Calculated properties

- D024 HfPt₃: DFT (r2SCAN) density 19.71 g/cm³, energy above competing phases -148 meV/atom, cohesive energy 7.00 eV/atom, states at Fermi level 0.09 per eV per atom
- RaUV₂N₆ in P4/mmm, no. 123: DFT (r2SCAN) calculated band gap 0.82 eV
- BaTh2Pd3P3 in P-6m2: DFT (r2SCAN) calculated band gap 0.00 eV
- AgBi₆S₉ in C2/m, no. 12: r2SCAN+rVV10, from the Fermi surface mean plasma frequency 2.35 eV
- Pb2InI5 in I4/mcm: r2SCAN+rVV10 density-of-states mass of the electrons 1.00 mₑ, electron mass in the lightest direction 0.31 mₑ, electron mass in the heaviest direction 35.3 mₑ, electrons' distance to the next band at their edge 0.61 eV, density-of-states mass of the holes 1.19 mₑ, hole mass in the lightest direction 0.78 mₑ
- ZrSnO4 in Pmn21: r2SCAN+rVV10 density 6.11 g/cm³, energy above competing phases 42 meV/atom, cohesive energy 6.31 eV/atom
- Sb₂SiS₄F₄ in C2, no. 5: r2SCAN+rVV10 with independent particles and HSE06's gap, at long wavelengths long-wave birefringence by independent particles 0.581, long-wave refractive index by independent particles 2.35
- moschelite (HgI): rev-vdW-DF2 volume 35.7 Å³/atom; vs observed: volume = 34.92 Å³/atom (150 K, diffraction)
- Li₆Tl₂P in P3̄m1, no. 164: DFT (r2SCAN) highest vibration at Γ, without the longitudinal shift 419 cm⁻¹, lowest optical vibration 68 cm⁻¹, root-mean-square frequency of the vibrations 246 cm⁻¹
- Ta₂NbN₅ in Cmcm, no. 63: DFT (r2SCAN) energy above competing phases 5 meV/atom
- SrAuTeF in P4/nmm, no. 129: an independent-particle absorption spectrum (r2SCAN+rVV10, shifted to HSE06's gap) birefringence at 589 nm 0.117, refractive index at 589 nm 3.07, calculated height of the onset of absorption above the band gap 0.04 eV
- CsAl(SeO₄)₂ in P3̄, no. 147: DFT (r2SCAN) calculated band gap 4.57 eV